Computed values

Compound  Symmetry  System  Method  Theoretical E_g^dir [eV]  expt.
NaLaTi2O6  P4/mmm, No. 123  under biaxial strain of +2% in the (110) plane, other dimensions fixed  r2SCAN meta-GGA  2.511  -
NaLiNb2O6  R3, No. 146  -  WC  3.172  -
HfSSe  P3m1, No. 156  under +4.5% shear between [0001] and [1-100]  GW (G0W0@LDA)  2.222  -
ordered Mg0.5Cd0.5S  R-3m, No. 166  -0.8% axial strain in the [11-20] direction  HSE06@PBE  2.531  -
Y2GeSiO7  Pm, No. 6  biaxially strained by -2% in the (001) plane  GGA-PBE  4.302  -
SbInS2Te  Imm2, No. 44  with the lattice vectors of SbGaS2Te  HSE06 hybrid DFT  0.444  -
Ga5P2AsSb2  Cm, No. 8  -  rev-vdW-DF2  0.255  -
delafossite AgInO2  R-3m, No. 166  biaxially strained by -1.2% in the (10-10) plane  HSE06+D4  2.673  unstrained AgInO2 (3-layer polytype, R-3m): smallest direct gap 3.0 eV (powder, diffuse reflectance)
BaCaLuAsO6  P4_2/mmc, No. 131  -  HSE06@PBE  4.875  -
ordered AlP0.75As0.25  Amm2, No. 38  -  HSE06@PBE  2.140  -
beta-Y2Si2O7  C2/m  -3% biaxial strain in the (100) plane  HSE06@PBE  6.571  -
ordered In0.5Ga0.5N  P3m1, No. 156  -1.5% axial strain in the [1-100] direction  HSE06@PBE  1.303  In0.5Ga0.5N (alloy, wurtzite, P63mc): band gap 1.75 eV (film, 295 K, optical absorption)
Ti2Pt2GeSi  P-4m2, No. 115  biaxially strained by -0.75% in the (001) plane  B3LYP  2.040  -
ordered Sn0.5Ge0.5C7  P-4m2, No. 115  biaxially strained by -0.5% in the (001) plane  GFN1-xTB (tight binding)  3.619  -
TiSiN2O  Cc, No. 9  -  GGA-PBE  2.469  -
Sb2Te3  R-3m, No. 166  -  r2SCAN+D4  0.330  -